Simulation summary

## HfFePd₆ in P4/mmm, No. 123, keeping the HfTiPd₆ lattice
HSE03 results
calculated band gap: 0.00 eV

## ordered Sn₀.₅Ge₀.₅O₂, freestanding sheet
PBEsol results
calculated band gap: 2.99 eV

## ZrNb₃CrN₅ in R3m, No. 160
PBEsol+DMFT results
calculated band gap: 0.00 eV

## ordered Sc₀.₆Ga₀.₄N in I-4m2, No. 119, keeping the In₃Ga₂N₅ lattice
HSE06 results
calculated band gap: 3.20 eV

## C₆H₄ClNO in P2₁, No. 4, -2% isotropic strain within the (100) plane
DD-r2SCANH results
calculated band gap: 3.13 eV

## Hf2Ge2TiO10 in R3m, on the lattice of Hf2Zr2TiO10
MS1 results
calculated band gap: 1.30 eV

## YbMnIn₅ in P4/mmm, No. 123
HSE06 results
remark: 4f levels left out
calculated band gap: 0.00 eV

## BiS₂ (bismuth disulfide) in C2/m, No. 12, -0.8% [001] uniaxial strain
evGW0@r2SCAN results
calculated band gap: 1.56 eV
experiment: BiS2 (monoclinic high-pressure phase, C2/m): band gap = 1.1 eV (powder, UV-Vis-NIR spectroscopy)

## InCuS2 in R-3m
B1WC results
calculated band gap: 2.07 eV
experiment: InCuS2 (I-42d): band gap = 1.54 eV (direct)

## Heusler NbCo2Al in Fm-3m, at 8 GPa
LDA results
calculated band gap: 0.00 eV

## Cd₄SnSiO₈ in P2/m, No. 10
LAK results
calculated band gap: 1.47 eV

## Sr₄Ga₆O₁₂S in I-43m, No. 217
r2SCAN results
calculated band gap: 3.04 eV